Computed values

We ran r2SCAN meta-GGA on a neutral aluminum vacancy (3-fold site) in Al<sub>3</sub>La<sub>3</sub>N<sub>2</sub>O<sub>6</sub> in Cm (calculated in a cell of 28 atoms) and found that its calculated largest spacing between adjacent energy levels near the Fermi level is 2.613 eV and its calculated HOMO-LUMO energy gap ΔE<sub>HL</sub> is 0.346 eV. We ran HSE06@PBE on a sheet of ZrSSe in C2/m (1 layer) and found that its E<sub>vac</sub> − E<sub>VBM</sub> is 6.41 eV. When a (11-20)-oriented surface of ordered CdS<sub>0.6</sub>Se<sub>0.4</sub> in R3m (t<sub>film</sub> = 4.2 Å) is calculated with DFT (PBE), the electron affinity χ is 3.77 eV. We ran DFT (PBE) on a (111)-oriented surface of L12 Fe<sub>3</sub>Ge (t<sub>film</sub> = 6.2 Å) and found that its electron work function is 4.72 eV. When a (111)-oriented surface of nickel disilicide (NiSi<sub>2</sub>) in Fm-3m (t<sub>film</sub> = 15.6 Å) is calculated with PET-MAD-S 1.6 (machine-learned potential), the surface energy per unit area is 1.26 J/m2. When a (001)-oriented surface of CrB-type niobium monoboride (t<sub>film</sub> = 9.5 Å) is calculated with DFT (PBEsol), the surface energy per unit area is 3.56 J/m2. When anatase hafnia is calculated with DFT (PBEsol), the V/N is 13.8 Å^3/atom. In the lab, HfO2 (P21/c) shows a volume of 11.53 Å³/atom (diffraction). When Sn substituting for Cr (site 1 of 2) in GeCr2SiTe6 in R3 (1 in 6) is calculated with rev-vdW-DF2, the substitution energy is 0.09 eV. When the (100) surface of WMoN2 in Imm2 (5.7 Å film) is calculated with DFT-LDA, the electron work function is 4.46 eV. When ordered BaSn<sub>2.5</sub>Ge<sub>0.5</sub> in Amm2 is calculated with r2SCAN meta-GGA (remark: doubtful: it includes the strain energy of another functional's geometry), the enthalpy of formation is -0.40 eV atom⁻¹. We ran vdW-DF-cx on Ga substituting for Sn in SnGe9 in R3m (1 in 4) and found that its average DOS within approximately ±0.4 eV of the Fermi level is 0.078 states/eV per atom. When a neutral oxygen vacancy in a sheet of niobium dioxide (NbO<sub>2</sub>) (in-plane strain ε<sub>xx</sub> = ε<sub>yy</sub> = +1%, 36 atoms per cell) is calculated with r2SCAN meta-GGA (remark: doubtful), the electron work function is 6.47 eV. We ran DFT (PBE) on AsBrCrCu in R3m and found that its calculated band gap E<sub>g</sub> is 0.50 eV. We ran DFT (PBEsol) on the (010) surface of WMoSi4 in Cmmm (11.7 Å film) and found that its average DOS within approximately ±0.2 eV of the Fermi level is 0.445 states/eV per atom. When ordered CdSe<sub>0.2</sub>Te<sub>0.8</sub> in R3m is calculated with HSE06 hybrid DFT, the calculated band gap E<sub>g</sub> is 1.15 eV. Measurements on CdSe0.2Te0.8 (alloy, F-43m) find a band gap of 1.43 eV (photoluminescence). We ran PBE+D3(BJ) on a sheet of Sb2Se2Te (under +1.5% of biaxial strain in its plane) and found that its calculated largest spacing between adjacent energy levels near the Fermi level is 0.552 eV and its calculated HOMO-LUMO energy gap ΔE<sub>HL</sub> is 0.552 eV.